Calculated properties

| formula | symmetry | case | experiment | method | remark | highest phonon wavenumber at q = 0 (without LO–TO splitting) [cm-1] |
|---|---|---|---|---|---|---|
| arsenopyrite-type IrN<sub>2</sub> | - | +0.75% uniaxial strain parallel to [100] | - | HSE06 | without LO-TO splitting | 963 |
| InRb<sub>2</sub>CsBr<sub>3</sub>Cl | Pm, no. 6 | under biaxial strain of -0.8% in the (001) plane | - | PBEsol | without LO-TO splitting | 136 |
| C15 Cr<sub>2</sub>Zr | - | - | - | SevenNet-l3i5 (machine-learned potential) | without LO-TO splitting | 316 |
| Zn<sub>3</sub>Cd<sub>4</sub>S<sub>5</sub>Te<sub>2</sub> | R3m, no. 160 | under biaxial strain of -0.5% in the (0001) plane | - | PBEsol | without LO-TO splitting | 320 |
| B11 AgTi | P4/nmm, no. 129 | +1.6% uniaxial strain parallel to [110] | - | PBEsol | without LO-TO splitting | 301 |
| ZrSn2S4Se2 | Cm | +0.75% biaxial strain in the (010) plane | - | HSE06+D3(BJ) | without LO-TO splitting | 339 |
| NaAsTe<sub>2</sub> | R-3m, no. 166 | - | - | PBEsol | without LO-TO splitting | 194 |
| SiS<sub>2</sub> | Pna2<sub>1</sub>, no. 33 | (001)-plane biaxial strain: +1.5%, cell clamped out of plane | unstrained SiS2 (bulk chain structure of edge-sharing tetrahedra, Ibam): highest zone-centre phonon = 630 cm⁻¹ (Raman) | HSE06 | without LO-TO splitting | 579 |
| chalcopyrite ZnSiN<sub>2</sub> | - | - | - | PET-MAD-S 1.6 (machine-learned potential) | without LO-TO splitting | 877 |
| Al<sub>3</sub>Rh<sub>2</sub>Mn | P4/mmm, no. 123 | under biaxial strain of -1.5% in the (001) plane | - | HSE06 | without LO-TO splitting | 396 |
| CH<sub>2</sub>N<sub>4</sub> | P1, no. 1 | pressure: 4 GPa | - | r2SCAN+D3(BJ) | without LO-TO splitting | 3341 |
| Hf<sub>2</sub>N<sub>2</sub>S | Immm, no. 71 | - | - | PBEsol | without LO-TO splitting | 678 |
| RbNa2TaSe4 | I-42m | at 4 GPa | - | r²SCAN | without LO-TO splitting | 287 |
| rocksalt TiC | - | +1.5% uniaxial deformation along [001], cell otherwise fixed | - | LDA | without LO-TO splitting | 551 |
| LaRhSi | P4/nmm | on the lattice of CaRhSi | - | HSE06 | without LO-TO splitting | 346 |
| TaNb2W2Mo | Cmmm | - | - | MACE-MPA-0 (machine-learned potential) | without LO-TO splitting | 224 |
| CuMoV<sub>2</sub> | P4/mmm, no. 123 | - | - | MACE-MPA-0 (machine-learned potential) | without LO-TO splitting | 240 |
| MgCdO2 | R3m | at 8 GPa | - | r2SCAN+D3(BJ) | without LO-TO splitting | 639 |
| Y2Ge2O7 | C2/m | +1% biaxial strain in the (001) plane | - | PBEsol | without LO-TO splitting | 922 |
| NbP<sub>2</sub> | C2/m, no. 12 | under biaxial strain of -1% in the (001) plane | - | r²SCAN | without LO-TO splitting | 445 |
| ordered Sc<sub>0.5</sub>In<sub>0.5</sub>N | Cmmm, no. 65 | - | - | PBEsol | without LO-TO splitting | 548 |
| epsilon-InSe | P-6m2, no. 187 | pressure: 4 GPa | InSe (P-6m2) at ambient pressure: highest zone-centre phonon = 226 cm⁻¹ (Raman scattering) | rev-vdW-DF2 | without LO-TO splitting | 237 |
| β-GaS | - | - | highest zone-centre phonon = 359 cm⁻¹ (layered hexagonal, Raman spectroscopy) | r2SCAN+D3(BJ) | without LO-TO splitting | 367 |
| SnTi<sub>2</sub>Ca<sub>2</sub>SiO<sub>10</sub> | C2, no. 5 | under biaxial strain of +2.25% in the (010) plane | - | HSE06 | without LO-TO splitting | 929 |
| Rh<sub>2</sub>Ti | Cmmm, no. 65 | under biaxial strain of +1% in the (001) plane | - | HSE06 | without LO-TO splitting | 281 |
| CdBaOSe | P6<sub>3</sub>mc, no. 186 | - | - | PBEsol | without LO-TO splitting | 502 |
| Ni<sub>2</sub>ZrSi<sub>2</sub> | I4/mmm, no. 139 | (001)-plane biaxial strain: +2.4%, cell clamped out of plane | - | HSE06 | without LO-TO splitting | 447 |
| ordered Sc<sub>0.5</sub>Al<sub>0.5</sub>N | R3m, no. 160 | - | - | PBEsol | without LO-TO splitting | 763 |
| BaSiN<sub>2</sub> | I-42d, no. 122 | - | - | PBEsol+U | without LO-TO splitting | 967 |
| CoTa<sub>5</sub> | C2/m, no. 12 | - | - | r²SCAN | without LO-TO splitting | 197 |
| HgZnTe2 | P-4m2 | -1.5% biaxial strain in the (001) plane | - | PBEsol | without LO-TO splitting | 177 |
| In2Ga2N3Sb | R3m | at 16 GPa | - | r²SCAN | without LO-TO splitting | 713 |